formula  space group  case  method  average volume per atom [Å^3/atom]  lab value
SnGe4  R3m  +1.2% biaxial strain in the (010) plane  PBE  26.8  -
CuAu-ordered AlGaAs2  P-4m2  -  PBE  23.6  -
trigonal Ga6N3P2As  P3m1  -  r2SCAN  16.0  -
trigonal SnGe3Si8  P3m1  biaxially strained by +2.4% in the (0001) plane  PBEsol  22.6  -
monoclinic VPtTe4  P2/m  biaxially strained by +1.2% in the (001) plane  PBEsol  25.2  -
trigonal ordered WSe1.5Te0.5  P-3m1  ordered, space group P-3m1, 20% unlike pairs  PET-OMat-S+D3(BJ) (machine-learned potential)  21.0  -
body-centered tetragonal Sn  I4/mmm  -  r2SCAN  27.2  volume = 29.51 Å³/atom (diffraction)
CaCu5-type LaCo5  -  -0.5% [1-100] uniaxial strain  PBEsol  13.9  unstrained LaCo5 (P6/mmm): volume = 14.96 Å³/atom (diffraction)
hexagonal Ga2SbF  P-6m2  -  rev-vdW-DF2  24.9  -
α-cristobalite SiO2  P4_12_12  -  LDA  12.0  volume = 14.27 Å³/atom (diffraction)
Ni5Pd3  I4/mmm  -1% biaxial strain in the (001) plane  PBE  12.6  -
GaTaS2Se2  Pm  -  r2SCAN+D3(BJ)  22.7  -
monoclinic ordered PbSe0.5Te0.5  P2/m  P4/mmm-type ordering  PBE  32.9  -
monoclinic La3Sc2N5  C2/m  external pressure of 6 GPa  PBEsol  14.7  -
HfSi2N4  Cc  at 4 GPa  GFN1-xTB (tight binding)  11.0  -
trigonal ordered Mg0.25Cd0.75S0.5Se0.5  P3m1  -  LDA  25.6  -
monoclinic AgP2SbSe6  C2  -  MACE-MPA-0+D3(BJ) (machine-learned potential)  25.2  -
cubic K2CuBiBr6  Fm-3m  external pressure of 2 GPa  PET-MAD-S 1.6 (machine-learned potential)  30.7  -
SrSnBr4  P4/nmm  at 2 GPa  r2SCAN+rVV10  28.8  -
Sc5InN6  P2/m  -  PBE  11.7  -
WNb3S7Se  P3m1  +0.5% biaxial strain in the (0001) plane  GFN1-xTB (tight binding)  16.7  -
B20 NiSi  P2_13  -  MACE-MPA-0 (machine-learned potential)  11.2  NiSi (Pnma): volume = 12.09 Å³/atom (diffraction)
rhombohedral ordered Ge0.2Si0.8C  R3m  -  GFN1-xTB (tight binding)  11.5  -
rhombohedral SrAg2ZrSn2  R3m  biaxially strained by -0.8% in the (0001) plane  AM05  25.1  -